Computed values

[TPSS] GeSi₇C₈ (Cm): hole mass (harmonic mean over directions) = 0.700 m_e
[GGA-PBE] TiCoNiAg (P4mm): energy of formation = -0.14 eV per atom
[GGA-PBE] Pb₃SnO (Pm3̄m), cell parameters taken from Ca₃SnO: bulk modulus = 100 GPa
[PET-OMat-S (machine-learned potential)] In₅Sb₃Bi₂ (R3m): shear modulus (Hill average) = 13.41 GPa, Young's modulus (Hill average) = 35.52 GPa, elastic constant C11 = 55.74 GPa, elastic constant C12 = 25.25 GPa, elastic constant C13 = 19.41 GPa, elastic constant C33 = 63.51 GPa
[GGA-PBE] In4Si3O12 (I-43d) (remark: doubtful): hole mass (harmonic mean over directions) = 7.672 m_e
[HSE] MnFeNiAl (F4̄3m): calculated band gap = 0.00 eV
[GGA-PBEsol] GeSiO4 (C2221), -1% biaxial strain in the (010) plane: volume = 14.3 Å³ per atom
[GGA-PBE] Pb₂SiC (Pmm2): volume = 24.4 Å³ per atom
[SevenNet-l3i5 (machine-learned potential)] WMoN₂ (Imm2), +1% uniaxial deformation along [100]: volume = 10.3 Å³ per atom
[r²SCAN] Nb3WSi8 (Immm) (remark: doubtful: it includes the strain energy of another functional's geometry): energy of formation = -0.39 eV per atom
[GLLB-SC] InGaAlP₃ (P3m1), applied [11̄00]–[0001] shear of +2.4%: mean electron mass = 0.14 electron masses
[rev-vdW-DF2] Ge₂SbAsTe₅ (P3m1), (0001)-plane biaxial strain: +0.8%: energy relative to the unstrained cell = 0.937 meV/atom, mean in-plane stress, positive in tension = 0.649 GPa
[GW (G0W0 from PBE)] zincblende BeO: calculated band gap = 9.35 eV [lab value: BeO (P63mc): band gap = 10.4 eV]
[GGA-PBE] In₄AlGaTe₆, isolated sheet (remark: doubtful): electron affinity = 3.76 eV
[DFT-LDA] Cu₂HgO₄ (I4₁/amd): volume = 11.8 Å³ per atom
[r²SCAN] La₂FeScO₆ (P4/mmm): net moment = 0.41 μB per atom
[MACE-MPA-0 (machine-learned potential)] PdCrO2 (C2/m), +3% uniaxial strain along [010]: volume = 12.2 Å³ per atom
[PBE+D3(BJ)] NbWMo₂S₈ (Pmm2), -2% uniaxial deformation along [100]: calculated band gap = 0.00 eV
[revPBE] LaYAl₂O₆ (R32) (remark: doubtful): hole mass (harmonic mean over directions) = 1.006 m_e
[GGA-PBEsol] AuGaAl (R-3m): lattice constant a = 4.271 Å, lattice constant c = 20.91 Å, density = 8.855 g/cm³, mean distance to the nearest neighbour = 2.598 Å
[GGA-PBEsol] Sc₂InAlN₄ (P4/mmm): calculated smallest direct gap = 0.762 eV
[PET-OMAD-S+D3(BJ) (machine-learned potential)] Ba2STe (R-3m), -1.5% biaxial strain in the (0001) plane: volume = 34.6 Å³ per atom
[WC] In₃AlP₂As₂ (Amm2), 42% unlike-species pairs, Amm2 ordering (remark: doubtful: it includes the strain energy of another functional's geometry): energy relative to the Pmm2 order = 5.910 meV/atom
[DFT-LDA] LaYO₃ (P3̄m1), (0001) in-plane biaxial strain of +3.6%, no out-of-plane cell relaxation: energy relative to the unstrained cell = 40.19 meV/atom, mean in-plane stress, positive in tension = 11.84 GPa
[DFT-LDA] spinel CuCr₂Se₄: volume = 18.4 Å³ per atom [lab value: volume = 19.72 Å³/atom (293 K, diffraction)]
[r²SCAN] MnCo₃Ni (R3m): volume = 11.4 Å³ per atom
[RPBE] hexagonal MnNiGe (P63/mmc): net moment = 1.04 μB per atom
[GGA-PBEsol] MgMnO₂ (P4/mmm) (remark: not the ground state): net moment = 0.79 μB per atom
[DFT-LDA] ZrTiSi₂ (Pmmn): energy of formation = -0.65 eV per atom
[r²SCAN] Au₂PbS₃ (Cc), uniaxially strained by +1% along [010], zero transverse strain: calculated smallest direct gap = 0.420 eV
[MACE-MPA-0 (machine-learned potential)] RuIrO4 (Cmmm), -0.8% biaxial strain in the (010) plane: volume = 10.9 Å³ per atom
[GGA-PBEsol] zinc-blende ZnS (F-43m), +1.5% uniaxial strain along [111], other dimensions held: calculated smallest direct gap = 1.990 eV [lab value: unstrained ZnS (β, F-43m): band gap = 3.54 eV (300 K)]